First-principles data

Calculations on Sn2CdS3 (space group I4/mmm) with HSE06 hybrid DFT (remark: doubtful: it includes the strain energy of another functional's geometry) yield an E_f of -0.43 eV per atom.
With DFT-LDA, we obtain for In2Se (space group Fmm2) (pressure: 1.5 GPa) a N(E) within ~0.2 eV of E_F of 0.343 states/eV per atom and an average band velocity magnitude at E_F of 7.613 10⁵ m/s.
With HSE06@PBE, we obtain for SiO2 (space group I41/amd) a theoretical E_g (direct) of 8.936 eV. Measurements on SiO2 (P42/mnm) find an optical gap of 8.75 eV (single crystal, 290 K, optical absorption threshold).
With EAM (force field), we obtain for CoTaTi (space group Fmmm) (+3% (010) biaxial strain) a cell volume per atom of 16.0 Å3/atom.